Computed values

| Formula | Space group | System | Method | Remark | Result | measured |
|---|---|---|---|---|---|---|
| BaSnSSe | Pmm2, No. 25 | - | HSE06 | - | mass density 4.783 g cm⁻³; nearest-neighbor distance averaged over all atoms 2.897 Å; lattice parameter a 4.334 Å; lattice parameter b 6.124 Å; lattice parameter c 4.802 Å; Ba-site bond length averaged over the 6 nearest neighbours 3.201 Å | - |
| D03 Fe3Ga | - | - | PBEsol | - | DOS within ~0.2 eV of E_F 0.842 states/eV per atom; Fermi-surface average of v_F 2.559 10⁵ m/s; near-E_F spin polarization -39.78 %; largest local magnetic moment (spin contribution) 2.381 μ_B | ordered moment = 1.7 μB (for Fe) |
| gamma-gallium monoselenide | - | +4.5% [11-20]/[1-100] shear strain | rVV10 | without LO-TO splitting | highest-frequency Γ mode without LO–TO splitting 287 cm-1 | unstrained GaSe (γ, R3m): highest zone-centre phonon = 307.4 cm⁻¹ (single crystal, 298 K, A1 mode, Raman scattering) |
| V2CO | R3m, No. 160 | - | OFR2 | - | DOS within ~0.2 eV of E_F 0.701 states/eV per atom; Fermi-surface average of v_F 2.983 10⁵ m/s | - |
| Zn2Cd3Te5 | I-4m2, No. 119 | - | PET-OMat-S (machine-learned potential) | - | atomic volume 33.5 Å^3/atom | - |
| Zn2SnSiAs4 | I-4, No. 82 | - | HSE06 | - | formation energy from the elements -0.27 eV/atom | - |
| stannite Cu2ZnGeSe4 | I-42m | - | PBEsol | - | atomic volume 21.4 Å^3/atom | volume = 21.73 Å³/atom (diffraction) |
| Nb3VP4 | P3m1, No. 156 | - | r2SCAN | - | elastic stiffness constant C33 264.7 GPa; elastic stiffness constant C44 150.3 GPa; Poisson's ratio (Voigt–Reuss–Hill average) 0.274; polycrystalline longitudinal sound velocity 7.060 km/s; transverse sound velocity v_t of the polycrystalline aggregate 3.937 km/s; Debye temperature (elastic) 522.3 K | - |
| Cr2FeCo3Ga2C2 | Fmmm | - | r2SCAN | - | DOS within ~0.4 eV of E_F 0.521 states/eV per atom; near-E_F spin polarization -29.54 %; highest phonon frequency at q = 0 for the cell used in the calculation 710.6 cm-1; largest local magnetic moment (spin contribution) 1.978 μ_B; excess enthalpy over a mechanical mixture of P4/mmm CrCo2GaC and P4/mmm CrFe2GaC -6.379 meV per atom | - |
| LiCd2GaO4 | I-42m, No. 121 | - | MACE-MPA-0 (machine-learned potential) | - | elastic stiffness constant C44 45.27 GPa; Poisson's ratio (Voigt–Reuss–Hill average) 0.337; polycrystalline longitudinal sound velocity 4.654 km/s; transverse sound velocity v_t of the polycrystalline aggregate 2.306 km/s; Debye temperature (elastic) 318.7 K | - |
| CoPt3 | C2/m | +3.6% biaxial strain in the (001) plane, other dimensions held | MEAM (force field) | - | strain-induced change in total energy 59.30 meV per atom; direction-averaged in-plane stress σ_ip (positive for tension) 16.55 GPa | - |
| 2H-MoTe2 | P63/mmc | +3% shear strain between [1-100] and [0001] | rVV10 | - | lowest optical phonon frequency at Γ (imaginary shown as negative) 21.00 cm-1 | - |
| Ti2SnS6 | P-3m1, No. 164 | - | r2SCAN+rVV10 | - | harmonic mean of the directional hole effective masses 0.261 m0 | - |
| SrRuIrSe6 | P312, No. 149 | - | HSE06 | - | bulk modulus 86 GPa | - |
| CsVOBrCl3 | P1, No. 1 | - | PET-OMAD-S (machine-learned potential) | - | lowest optical phonon frequency at Γ (imaginary shown as negative) 42.31 cm-1 | - |
| ScZnAlO4 | R3m | -3.6% uniaxial strain along [0001] | PBE0 | - | computed energy gap 5.91 eV | - |